Calculated properties

* hexagonal TaScC$_2$ (P6$_3$/mmc): r²SCAN volume 12 Å³ per atom
* orthorhombic Re$_2$ErSi$_2$ (Pmmn): r²SCAN volume 17 Å³ per atom
* α-cesium monoantimonide (P2$_1$2$_1$2$_1$): r²SCAN volume 48 Å³ per atom; vs experiment: volume 46.16 Å³/atom (diffraction)
* monoclinic TaSCl$_3$ (C2/m): r2SCAN+rVV10 volume 24 Å³ per atom
* hexagonal Cr$_3$MnN$_4$ (P$\bar{6}$m2): GGA-PBE volume 8 Å³ per atom
* hexagonal Al$_3$IrSc$_3$Si$_2$ (P$\bar{6}$2m): GGA-PBE volume 17 Å³ per atom
* Tm2CO (R-3m): r²SCAN volume 14 Å³ per atom
* orthorhombic Mn$_2$CuO$_3$ (Immm): r²SCAN volume 10 Å³ per atom
* monoclinic Sn$_4$Sc$_4$Li (P2$_1$/c): GGA-PBE volume 23 Å³ per atom
* tetragonal Ga$_2$CoSr$_2$O$_7$ (P$\bar{4}$2$_1$m): HSE volume 15 Å³ per atom
* cubic BeNi$_2$Li (Fm$\bar{3}$m): r²SCAN volume 9 Å³ per atom
* tetragonal CrTiSi (P4/nmm): GGA-PBE volume 14 Å³ per atom